scheelite LiYF$_4$ was studied in rVV10, where its volume per atom equals 12 A^3/atom. Experimentally, it has a volume of 11.93 Å³/atom (diffraction).
Within r²SCAN+rVV10, BaBeTe$_2$ (I-42d, no. 122) is found to have a formation energy per atom of -1.2 eV atom⁻¹.